First-principles data

[DFT-LDA] Hf3ZrC in #221 (remark: doubtful): density of states within about 0.2 eV of the Fermi level = 1.151 states/eV per atom
[DFT (PBEsol)] WC-type MoN in #187: density of states within about 0.2 eV of the Fermi level = 0.532 states/eV per atom, mean Fermi velocity = 6.422 10⁵ m/s, shear modulus (Hill average) = 186.3 GPa, Young's modulus (Hill average) = 480.1 GPa, elastic constant C11 = 651.0 GPa, elastic constant C12 = 192.5 GPa [experiment: MoN (P63mc): shear modulus = 190 GPa (ultrasonic sound velocities)]
[OFR2] NbZrS3Te in #156: density of states within about 0.2 eV of the Fermi level = 0.569 states/eV per atom
[vdW-DF3-opt2] Hf4ZnSnO2 in #187: density of states within about 0.2 eV of the Fermi level = 0.573 states/eV per atom